First-principles data

zinc-blende MgTe, -1.2% uniaxial strain along [001] / DSH / calculated Eg: 3.69 eV [observed: unstrained MgTe (F-43m): band gap 3.5 eV (quoted in the Experimental column of Table 1)]